First-principles data

* In₃MgSc₅ (P6₃/mcm): DFT (r2SCAN) mass density 4.81 g/cm3, decomposition energy ΔEd (compound minus competing phases) -14 meV per atom, atomisation energy per atom 3.69 eV/atom, N(EF) 0.49 per eV per atom
* Ga₁₁Y₃ (Immm): DFT (r2SCAN) mass density 6.48 g/cm3, decomposition energy ΔEd (compound minus competing phases) 44 meV per atom, atomisation energy per atom 3.58 eV/atom, N(EF) 0.25 per eV per atom
* PbLiP₃O₉ (P1̄): r²SCAN+rVV10 bulk modulus 56 GPa
* SnZnF₄ (Cmc2₁): r²SCANh atomic volume 14.3 Å³/atom
* GdHI₂ (P6₃/mmc): r²SCAN+rVV10 (remark: the magnetic order is undecided) highest magnetic moment on any atom 6.90 μB, magnetic polarization J 0.00 T, ferromagnetic stabilization energy relative to the lowest competing magnetic order -2 meV per magnetic atom
* Sn₂Mg₂Ba (P4/nmm): DFT (PBEsol) resistivity ρ at 300 K 49.1 uOhm cm
* Ta3Ga2 (P4/mbm), (111) surface: DFT (r2SCAN) workfunction 4.39 eV
* TlKBr₄ (Pnna): hybrid DFT (HSE06) calculated lowest direct bandgap 3.13 eV, mass density 3.98 g/cm3, decomposition energy ΔEd (compound minus competing phases) -46 meV per atom
* Bi₂Ag₂Sr (P4/nmm): DFT (r2SCAN) (remark: with spin-orbit coupling) decomposition energy ΔEd (compound minus competing phases) 63 meV per atom
* CoFeB₃ (Cmcm): DFT (r2SCAN) atomic volume 7.7 Å³/atom
* Al₉Mn₃Sr (C2/m): DFT (r2SCAN) highest magnetic moment on any atom 2.98 μB, magnetic polarization J 0.00 T, absolute DOS spin polarization at EF 0.00 %, ferromagnetic stabilization energy relative to the lowest competing magnetic order -5 meV per magnetic atom
* Pd₇Mn₃ (C2/m), (1 1 0) slab: r²SCAN+rVV10 workfunction 4.70 eV
* Sn₂Lu₂O₇ (Fd3̄m): r²SCAN, quasi-harmonic to first order mean linear thermal expansion coefficient at 300 K from r2SCAN 9.2 ×10⁻⁶ K⁻¹, linear thermal expansivity α averaged from 300 K to 1000 K using the r2SCAN meta-GGA 10.34 ×10⁻⁶ K⁻¹, r2SCAN Grüneisen parameter γ at 300 K 2.00, αV BT (300 K, r²SCAN) 5.16 MPa/K [measured: linear thermal expansion coefficient = 8.97 10⁻⁶/K (powder, 298 to 1273 K, high-temperature X-ray diffraction)]
* chalcopyrite GaAgSe₂, temperature: 600, bands: hse06, carriers: holes, doping: 19: perturbation theory (r²SCAN) AMSET input high-frequency relative permittivity 7.8
* 413 MAX phase Ti₄AlN₃: DFT (r2SCAN) rms Fermi velocity 3.00 10⁵ m/s, ωp,a 1.67 eV, plasma frequency for light polarized along b 1.67 eV, c-axis plasma frequency 1.79 eV
* Ti3B4 (Immm): phonons alone in r²SCAN, at 300 K electron MFP at 300 K from r²SCAN 11.9 nm
* Sn₃S₄ (C2/m): derived from AMSET without the carriers' screening of phonons (r²SCAN's bands fitted to HSE06's, with spin-orbit coupling), and from the phonons' Boltzmann equation (r²SCAN+rVV10) maximum n-type thermoelectric figure of merit at 600 K (κL scaled from 300 K) 0.433
* Ti₈Li₅O₁₆ (P1): DFT (r2SCAN) second-highest principal plasma energy divided by the highest 0.89, total solar absorptance of a smooth, flat surface 65 %, visible light transmission (VLT) at 10 nm film thickness 73 %, plasmonic figure of merit −ε′/ε″ at 633 nm 0.00, power reflection coefficient at 633 nm 30 %, reflectivity difference ΔR between polarisations at λ = 633 nm 46 points
* Y₂O₄ (C2/m): Boltzmann equation in r²SCAN relative coherence contribution to the lattice thermal conductivity at 300 K (BTE, r2SCAN) 1.12 %, κL anisotropy (max/min) at 300 K from the r²SCAN phonon BTE 1.21, lowest principal lattice thermal conductivity at 300 K from the phonon Boltzmann equation with r2SCAN force constants 15.47 W/(m K), average frequency-normalised phonon linewidth at 300 K (Boltzmann transport, r2SCAN) 1.23 %, isotropic average of the lattice thermal conductivity tensor at 300 K (Boltzmann transport, r2SCAN meta-GGA) 17.48 W/(m K)
* SnHfO₄ (Cmmm): Boltzmann equation in the hybrid HSE06 off-diagonal fraction κOD/κL at 300 K from phonon Boltzmann transport at the HSE06 level 1.08 %, maximum-to-minimum directional phonon thermal conductivity ratio at 300 K from HSE06 1.88, HSE06 lattice thermal conductivity along the least conductive direction at 300 K 25.55 W/(m K), mean phonon Γ/ω (HSE06, 300 K) 1.0 %, HSE06-BTE ⟨κl⟩ at 300 K 33.86 W/(m K)
* Ni₂NbB₂ (I4/mmm): DFT (r2SCAN) (remark: the magnetic order is undecided) highest magnetic moment on any atom 0.16 μB, magnetic polarization J 0.00 T, absolute DOS spin polarization at EF 0.00 %, ferromagnetic stabilization energy relative to the lowest competing magnetic order -3 meV per magnetic atom
* Al₄Hf₃C₆ (R3̄m): linear response in r²SCAN electron-phonon coupling strength 0.22
* Bi₂Y₂O (C2/m): r²SCAN+rVV10 atomic volume 25.5 Å³/atom
* stannite GaZn₂CuSe₄ (I4̄2m): r²SCAN's bands fitted to HSE06's (with spin-orbit coupling) HSE06+SOC band gap of the bands used 1.78 eV
* Ti₄LaS₈ (R3̄m): DFT (r2SCAN) formation enthalpy -1.77 eV/atom
* ordered Ge₀.₇₅Si₀.₂₅O₂ (P3₂21), (011̄1) slab: DFT (r2SCAN) surface energy 1.59 J/m2
* VSnO₄ (Cmmm): Boltzmann equation in r²SCAN+U coherence fraction κC/κL at 300 K (r2SCAN+U, BTE) 2.00 %, mean relative phonon linewidth at 300 K (BTE, r2SCAN+U) 1.70 %
* corundum-type Ta₂Mg₄O₉ (P3̄c1): DFT (r2SCAN) atomic volume 10.8 Å³/atom [measured: volume = 10.82 Å³/atom (diffraction)]
* Nb₉TiBa₄O₁₈ (P4/mmm): DFT (r2SCAN) formation enthalpy -2.85 eV/atom
* AlSr₃As₃ (Cmce): DFT (r2SCAN) net magnetic moment μ 0.00 μB per atom
* GeAs₂ (Pbam): Boltzmann equation in r²SCAN+D4 relative coherence contribution to the lattice thermal conductivity at 300 K (BTE, r2SCAN) 0.00 %, isotropic average of the lattice thermal conductivity tensor at 300 K (Boltzmann transport, r2SCAN meta-GGA) 12.02 W/(m K), average frequency-normalised phonon broadening at 300 K from r2SCAN including dispersion interactions 0.5 %, lowest principal lattice thermal conductivity at 300 K from the phonon Boltzmann equation with r2SCAN force constants 1.43 W/(m K), ratio of the largest to the smallest principal lattice thermal conductivity at 300 K in r2SCAN with van der Waals interactions 21.0
* hexagonal La2O3 (P-3m1): hybrid DFT (HSE06) calculated lowest direct bandgap 5.42 eV [measured: La2O3 (C-form, Ia-3): optical gap = 5.6 eV (film, onset of strong absorption, UV absorption edge)]